Task: estimate the GGA-PBEsol result for Gd3RbK2S6 (C2/m).
Answer: V/N 26.1 A^3/atom

Q: What does LDA give for Ga7N2P2As3 (R3m) (+0.75% biaxial strain in the (0001) plane)?
A: The calculated bandgap is 0.00 eV.

Task: estimate the r2SCAN+D3(BJ) result for Mg2Zn3Se4Te (R3m) (-2.4% uniaxial strain along [1-100]).
Answer: total energy per atom referenced to zero strain 2.859 meV per atom and axial stress under uniaxial loading (tensile positive) -1.506 GPa

Task: estimate the PET-OMAD-S (machine-learned potential) result for ordered Cd0.2Hg0.8Te (I-4).
Answer: formation energy per atom -0.18 eV/atom

Task: estimate the LDA result for GaAl3P2Bi2 (R3m) (+1.5% biaxial strain in the (0001) plane).
Answer: lowest zone-center optical phonon frequency (negative if imaginary) 31.24 cm⁻¹

Task: estimate the HISS result for Cu2ZnGeTeS3 (Cm).
Answer: reciprocal of the direction-averaged inverse hole effective mass 0.406 m_0

Task: estimate the GGA-PBEsol result for TaRh2Ga (I4/mmm) (remark: without LO-TO splitting).
Answer: highest phonon wavenumber at q = 0 (without LO–TO splitting) 221 cm⁻¹

Q: What does r²SCAN give for Ba2AgAuSb2 (P-6m2)?
A: The electronic density of states near the Fermi level (within about 0.2 eV) is 0.021 states/eV per atom.

Task: estimate the r²SCAN result for Ni2Al (Cmc21).
Answer: lattice parameter along the a axis 2.582 angstrom, unit cell dimension b 8.118 angstrom, unit-cell parameter c 6.660 angstrom, ρ 6.870 g/cm³, mean NN distance 2.439 angstrom and shortest Al–X distance (X in the first shell) 2.398 angstrom

Task: estimate the rVV10 result for Zr3Se4Te2 (P3m1).
Answer: formation energy per atom -1.15 eV/atom

Q: What does HSEsol give for PbZnS2 (Pmn21) (at 2 GPa)?
A: The calculated E_g^dir is 1.487 eV.

Task: estimate the r²SCAN result for scandium monotelluride (P63/mmc) (+1.6% biaxial strain in the (0001) plane, other dimensions held).
Answer: lowest zone-center optical phonon frequency (negative if imaginary) 71.42 cm⁻¹

Q: What does HSE06+D3(BJ) give for WMoSSe3 (P3m1)?
A: The formation energy per atom is -0.77 eV/atom.

Q: What does GGA-PBEsol give for Sn11C (P3m1)?
A: The V/N is 31.6 A^3/atom.

Q: What does GGA-PBEsol give for Ag2LuGaSe4 (I-4) (remark: doubtful)?
A: The ε_∞ (isotropic average) is 7.736 and the orientationally averaged refractive index in the long-wavelength limit is 2.781.

Q: What does optB88-vdW give for HfTaAl2 (P4/mmm)?
A: The electronic density of states near the Fermi level (within about 0.2 eV) is 0.618 states/eV per atom.

Q: What does GGA-PBEsol give for InGaBi2O8 (P-1)?
A: The V/N is 12.7 A^3/atom.

Q: What does r²SCAN give for GeSn2 (P3m1) (+4.5% uniaxial strain along [0001])?
A: The lowest zone-center optical phonon frequency (negative if imaginary) is 26.87 cm⁻¹.

Q: What does LDA give for LaYHgZn (F-43m)?
A: The electronic density of states near the Fermi level (within about 0.2 eV) is 1.373 states/eV per atom and the average band velocity magnitude at E_F is 2.241 10⁵ m/s.

Task: estimate the PBEsol+DMFT result for ZnNi2Sb (Fm-3m) (on the lattice of MgNi2Sb).
Answer: largest long-lived d-shell local moment in the paramagnetic state 0.029 Bohr magnetons, largest instantaneous d-shell magnetic moment 0.902 Bohr magnetons and mass enhancement m*/m 1.224

Task: estimate the SevenNet-l3i5 (machine-learned potential) result for FeAl2Si (P63/mmc).
Answer: formation energy per atom -0.42 eV/atom

Q: What does r²SCAN give for BaCaB2O5 (C2) (remark: doubtful)?
A: The reciprocal of the direction-averaged inverse hole effective mass is 3.171 m_0.

When AgTaS3 (Cmcm) is measured, a = 3.376, b = 14.061, c = 7.749 Å (diffraction, on the paper's own axes). When AgTaS3 (phase not stated) is measured, the density is 6.82 g/cm³ (orthorhombic, layered).
Task: estimate the r²SCAN result for AgTaS3 (Cmcm).
Answer: lattice parameter along the a axis 3.388 angstrom, unit cell dimension b 14.13 angstrom, unit-cell parameter c 7.780 angstrom, ρ 6.865 g/cm³ and mean NN distance 2.492 angstrom

Q: What does HSE12s give for Ti3Cu (Fm-3m)?
A: The spin polarization P close to the Fermi level is 12.71 %, the Hill shear modulus is 49.65 GPa, the Young's modulus (Voigt–Reuss–Hill average) is 129.8 GPa, the elastic tensor component C11 is 145.6 GPa, the elastic tensor component C12 is 95.42 GPa and the elastic tensor component C44 is 78.16 GPa.